First-principles data

## TaPd2 [Cmcm], -0.8% biaxial strain in the (001) plane
HSE06 results
cell volume per atom: 16 A^3/atom
measured: unstrained TaPd2 (Immm): volume 15.36 Å³/atom (diffraction)

## TaAl$_2$Cu [P4/mmm]
SevenNet-l3i5 (machine-learned potential) results
cell volume per atom: 15 A^3/atom

## stannite Cu2ZnSiTe4 [I-42m], +2.4% biaxial strain in the (100) plane
PBEsol results
cell volume per atom: 26 A^3/atom

## Mg6HgSe3Te4 [R3m]
PET-MAD-S 1.6 (machine-learned potential) results
cell volume per atom: 31 A^3/atom

## Nb$_3$Ru$_2$Cu [P4/mmm]
PBEsol results
cell volume per atom: 15 A^3/atom

## chalcopyrite ZnGeAs2 [I-42d], +2.4% biaxial strain in the (110) plane
PET-OMat-S (machine-learned potential) results
cell volume per atom: 24 A^3/atom
measured: unstrained ZnGeAs2 (I-42d): volume 22.40 Å³/atom (diffraction)

## V$_2$PdCu [P4/mmm]
HSE06 results
cell volume per atom: 13 A^3/atom

## Hf$_2$S [P6$_3$/mmc]
LDA results
cell volume per atom: 18 A^3/atom